Pr3Ni20Ge6 (space group Fm-3m) by GGA-PBE → volume 14.0 A^3/atom
MgLu2TiO6 (space group P4/mmm) by MACE-MPA-0 (machine-learned potential) → formation energy per atom -3.01 eV/atom
GeScBiTe4 (space group I-4m2), +3% uniaxial strain along [001], other dimensions held by GGA-PBEsol → calculated bandgap 0.00 eV
Sr2Ca2As2O (space group Cmm2), +2% biaxial strain in the (100) plane by PBE0@PBE → calculated bandgap 2.74 eV
ordered Cd0.6Zn0.4S (space group I4/mmm) by GGA-PBEsol → lowest q = 0 optical phonon frequency ν_opt (minus sign if imaginary) -90.34 cm^-1
ZrS2 (space group Pbcn) by GGA-PBEsol → volume 21.8 A^3/atom
NbNO (space group I41md), -1% uniaxial strain along [110] by GGA-PBE → volume 13.4 A^3/atom [experimental value: unstrained NbNO (P21/c): volume 10.65 Å³/atom (diffraction)]
Rb4TiPtBr12 (space group P-3m1) by GGA-PBEsol → volumetric mass density 4.439 g cm⁻³, ⟨d_NN⟩ 2.725 angstrom, unit-cell parameter a 7.261 angstrom, lattice parameter c 12.65 angstrom, average first-shell bond length around the Br site 2.491 angstrom